Computed values

| formula | symmetry | case | theory | remark | result | experiment |
|---|---|---|---|---|---|---|
| Br6 K2 Se1 | I4/mmm, tetragonal | - | HSEsol | - | calculated bandgap 2.51 eV | - |
| NaCl-type SnSe | - | (001) face, 12.1 Å film | HSE06 | - | calculated direct band gap 0.845 eV | bulk SnSe (orthorhombic layered Pmcn, Pnma): smallest direct gap = 1.05 eV (300 K, polarised white-light reflection/transmission) |
| Ag1 In1 Sn1 | Cm, monoclinic | - | PBE | - | a 11.02 Å; lattice parameter b 4.254 Å; lattice parameter c 3.140 Å; density ρ 7.987 g/cc; nearest-neighbor distance averaged over all atoms 3.089 Å; cell angle beta (conventional cell) 105.3 ° | - |
| PtPdNi2 | Pmmm | - | LDA | - | DOS within ~0.2 eV of EF 1.734 states/eV per atom; spin polarization around the Fermi energy -53.52 %; maximum site-projected spin moment 0.692 μB | - |
| B1 YS | - | (001) face, 13.8 Å film | PBE+SOC | - | DOS within ~0.2 eV of EF 0.413 states/eV per atom | - |
| CeOS | P3m1 | - | PBE | doubtful | directional harmonic mean hole mass ⟨1/mh*⟩⁻¹ 2.595 m0 | - |
| Al2 As1 In1 P2 | Imm2, orthorhombic | - | HSE06 | - | calculated bandgap 1.90 eV | - |
| KZnSb | P-6m2 | - | PBE | - | a 4.566 Å; lattice parameter c 5.438 Å; density ρ 3.827 g/cc; nearest-neighbor distance averaged over all atoms 3.020 Å; mean bond length at the Zn site for 3-fold coordination 2.636 Å | - |